Simulation summary

MgHg$_{2}$Te$_{3}$ (I$\bar{4}$m2, tetragonal)
functional: SevenNet-l3i5 (machine-learned potential)
remark: without LO-TO splitting
highest phonon wavenumber at q = 0 (without LO–TO splitting): 232 cm⁻¹

TaNbP$_{2}$ (Pmm2, orthorhombic)
functional: PBEsol
remark: without LO-TO splitting
highest phonon wavenumber at q = 0 (without LO–TO splitting): 402 cm⁻¹

PbCdSSe (P3m1)
functional: PET-MAD-S 1.6 (machine-learned potential)
remark: without LO-TO splitting
highest phonon wavenumber at q = 0 (without LO–TO splitting): 205 cm⁻¹

NiCdSb4 (P21/c)
functional: PET-OMat-S (machine-learned potential)
remark: without LO-TO splitting
highest phonon wavenumber at q = 0 (without LO–TO splitting): 228 cm⁻¹

Fe4Ni3 (C2/m)
functional: EAM (force field)
remark: without LO-TO splitting
highest phonon wavenumber at q = 0 (without LO–TO splitting): 372 cm⁻¹

InAl$_{4}$P$_{2}$As$_{3}$ (R3m, rhombohedral)
functional: PET-MAD-S 1.6 (machine-learned potential)
remark: without LO-TO splitting
highest phonon wavenumber at q = 0 (without LO–TO splitting): 442 cm⁻¹

In$_{2}$Ga$_{3}$As$_{5}$ (Cm, monoclinic)
functional: PBEsol
remark: without LO-TO splitting
highest phonon wavenumber at q = 0 (without LO–TO splitting): 255 cm⁻¹
experiment: In0.4Ga0.6As (alloy, F-43m): highest zone-centre phonon = 260 cm⁻¹ (far-infrared reflectivity)

PdNiGeSi (Pmc2$_{1}$, orthorhombic)
functional: PBEsol
remark: without LO-TO splitting
highest phonon wavenumber at q = 0 (without LO–TO splitting): 358 cm⁻¹